Simulation summary

Compound	Symmetry	Case	Theory	Remark	Theoretical VBM–CBM gap [eV]	experimental value
InAlP2	P-4m2	+1.5% biaxial strain in the (110) plane	r²SCAN	-	1.7	In0.5Al0.5P (zincblende random alloy, F-43m): smallest direct gap = 2.6 eV (film, low-temperature optical absorption)
Sr2Zn2O2SeTe	P3m1	-	HSE	-	1.9	-
orthorhombic barium radium selenide BaRaSe<sub>2</sub>	Pmmn	2 + 2 superlattice	GGA-PBEsol	-	2.0	-
tetragonal ZrTe (zirconium monotelluride)	P4/nmm	-1.2% biaxial strain in the (001) plane	optB88-vdW	-	0.0	-
monoclinic francium rubidium silver selenide FrRbAg<sub>2</sub>Se<sub>2</sub>	C2/m	-	GGA-PBEsol	doubtful: the gap is so narrow that the bands may be crossed or inverted	0.0	-
tetragonal MgGa<sub>2</sub>SiP<sub>4</sub>	I-42m	-	GGA-PBEsol	-	1.4	-
tetragonal Mg-Zr-Pd compound Mg<sub>3</sub>ZrPd<sub>4</sub>	P4/mmm	-	HSE	-	0.0	-
rhombohedral potassium thallium iodide KTlI<sub>2</sub>	R3m	-	DD-RSH-CAM	-	4.5	-
orthorhombic Ir-Ag-Cu-Al compound IrAgCu<sub>2</sub>Al<sub>4</sub>	Cmm2	-	mBEEF	-	0.0	-
monoclinic ordered Mg<sub>0.5</sub>Zn<sub>0.5</sub>O	C2/m	at 10 GPa	HSEsol	-	4.3	Mg0.5Zn0.5O (alloy, P63mc): band gap = 4.5 eV (film)
tetragonal RbMg<sub>4</sub>P<sub>2</sub>As	P4/mmm	+1.2% uniaxial strain along [100]	PBEsol+D3(BJ)	-	1.0	-
rhombohedral CaMgPH	R-3m	-	PBEsol+D3(BJ)	-	1.1	-
monoclinic Pb<sub>2</sub>ZrTiO<sub>6</sub> (PZT 50/50)	Cm	-1.5% biaxial strain in the (010) plane	HSE	-	3.7	-
Rb2GeF4Br2	I4/mmm	-	B3PW91	-	5.6	-
w-boron nitride	-	-	r2SCAN+rVV10	-	5.7	BN (phase not stated): band gap = 5.9 eV (298 K)
In3Ga2P3Sb2	R3m	-	HSE	-	0.0	-